Within DFT-PBE, LaAlTa2S8 (space group Cm) (-2% biaxial strain in the (001) plane) is found to have an atomic volume of 24 A^3/atom.

Experimentally, WP (Pnma) has a volume of 14.39 Å³/atom (diffraction). Within DFT-PBEsol, hexagonal tungsten phosphide (WP) (space group P-6m2, hexagonal) is found to have an atomic volume of 14 A^3/atom.

hexagonal BiVC2 (bismuth vanadium carbide) (space group P63mc, hexagonal) was studied in r2SCAN+rVV10, where its atomic volume equals 17 A^3/atom.

tetragonal Pb3Ti2O7 (lead titanium oxide) (space group I4/mmm, tetragonal) was studied in DFT-PBEsol, where its atomic volume equals 13 A^3/atom.

Within PET-MAD-S 1.6 (machine-learned potential), orthorhombic Co3NiSi8 (cobalt nickel silicide) (space group Cmmm, orthorhombic) (-0.5% biaxial strain in the (001) plane) is found to have an atomic volume of 12 A^3/atom.

When RuO2 (P42/mnm) is measured, the volume is 10.46 Å³/atom (diffraction). Within WC, RuO2 (space group P42/mnm) is found to have an atomic volume of 10 A^3/atom.

In the lab, unstrained BN (P63/mmc) shows a volume of 9.04 Å³/atom (diffraction). h-boron nitride (+2.4% uniaxial strain along [11-20]) was studied in r2SCAN+rVV10, where its atomic volume equals 9 A^3/atom.

tetragonal LaSi2NbO8 (space group I-4m2, tetragonal) (+1.5% biaxial strain in the (001) plane) was studied in PET-OMat-S (machine-learned potential), where its atomic volume equals 12 A^3/atom.

Zn2STe (space group R3m) was studied in RPBE, where its atomic volume equals 26 A^3/atom.

Within DFT-r2SCAN, trigonal ordered Mg2Sn0.5Si0.5O4 (space group P3m1, trigonal) is found to have an atomic volume of 11 A^3/atom.

When unstrained Pr2O3 (P321) is measured, the volume is 15.40 Å³/atom (diffraction). Within DFT-PBEsol, trigonal praseodymium(III) oxide (Pr2O3) (space group P-3m1, trigonal) (+1% uniaxial strain along [0001]) is found to have an atomic volume of 15 A^3/atom.

Within SevenNet-l3i5 (machine-learned potential), tetragonal ordered CdS0.25Se0.75 (space group P4/mmm, tetragonal) is found to have an atomic volume of 23 A^3/atom.

As measured, unstrained AlSb (F-43m) has a volume of 28.86 Å³/atom (diffraction). wurtzite aluminum antimonide (+0.75% biaxial strain in the (0001) plane) was studied in optB88-vdW, where its atomic volume equals 31 A^3/atom.

orthorhombic Mg2Sn3S4Se (space group Imm2, orthorhombic) was studied in PET-OMat-S (machine-learned potential), where its atomic volume equals 23 A^3/atom.

orthorhombic Pb3TiZr2O9 (lead titanium zirconium oxide) (space group Cmmm, orthorhombic) was studied in WC, where its atomic volume equals 14 A^3/atom.

PtMoS4 (space group Imma) was studied in PET-MAD-S 1.6 (machine-learned potential), where its atomic volume equals 20 A^3/atom.

Within CHGNet 0.3.0 (machine-learned potential), rhombohedral ZrSi4C3Ge2 (space group R3m, rhombohedral) (at 6 GPa) is found to have an atomic volume of 14 A^3/atom.

Within PET-MAD-S 1.6 (machine-learned potential), CaPbAl4Se8 (space group P422) is found to have an atomic volume of 26 A^3/atom.

Within AM05, TiMoCN (space group P3m1) (+1% uniaxial strain along [1-100]) is found to have an atomic volume of 10 A^3/atom.

orthorhombic ZnSnCSe (space group I212121, orthorhombic) was studied in PBEsol+U, where its atomic volume equals 19 A^3/atom.

Within MACE-MPA-0 (machine-learned potential), tetragonal titanium monofluoride (TiF) (space group P42/mmc, tetragonal) (at 10 GPa) (remark: doubtful: it relaxed to a cell whose proportions differ from the given one's by over 8%) is found to have an atomic volume of 12 A^3/atom.

Within rev-vdW-DF2, trigonal Pt3TeSe5 (space group P3m1, trigonal) (+0.8% biaxial strain in the (0001) plane) is found to have an atomic volume of 21 A^3/atom.

trigonal GaAl2As3 (gallium aluminum arsenide) (space group P3m1, trigonal) was studied in GFN1-xTB (tight binding), where its atomic volume equals 22 A^3/atom.

orthorhombic V6O7F5 (space group Amm2, orthorhombic) (Amm2 order with 62% unlike pairs) was studied in PET-OMat-S (machine-learned potential), where its atomic volume equals 11 A^3/atom.

orthorhombic Cd3PbS4 (cadmium lead sulfide) (space group Amm2, orthorhombic) was studied in AM05, where its atomic volume equals 28 A^3/atom.

orthorhombic Mg5ZnO6 (magnesium zinc oxide) (space group Cmmm, orthorhombic) (+1% biaxial strain in the (001) plane) was studied in PET-OMat-S (machine-learned potential), where its atomic volume equals 10 A^3/atom.

Within PBE+D3(BJ), 1T-hafnium diselenide (space group P-3m1, trigonal) (+0.5% biaxial strain in the (0001) plane) is found to have an atomic volume of 24 A^3/atom.

Within DFT-PBE, monoclinic Ag-Ni-Sn compound Ag5NiSn2 (space group Pm, monoclinic) is found to have an atomic volume of 19 A^3/atom.

Within DFT-PBEsol, orthorhombic VWC (vanadium tungsten carbide) (space group Pmn21, orthorhombic) (+1.6% uniaxial strain along [100]) is found to have an atomic volume of 12 A^3/atom.

Within PET-OMAD-S (machine-learned potential), orthorhombic In2BSbAs2 (space group Imm2, orthorhombic) (-2.25% biaxial strain in the (001) plane) is found to have an atomic volume of 24 A^3/atom.

monoclinic ordered Mg0.25Cd0.5Zn0.25O (space group Pm, monoclinic) (+3.6% biaxial strain in the (001) plane) was studied in DFT-PBEsol, where its atomic volume equals 14 A^3/atom.

Within PET-OMat-S (machine-learned potential), MnFeNi2 (space group Cmmm) (+2.4% biaxial strain in the (100) plane) is found to have an atomic volume of 12 A^3/atom.